[r²SCAN] Ir4ZnB3 [Amm2]: volume = 11.5 Å³ per atom [measured: Ir4ZnB3 (Pmmm): volume 11.44 Å³/atom (diffraction)]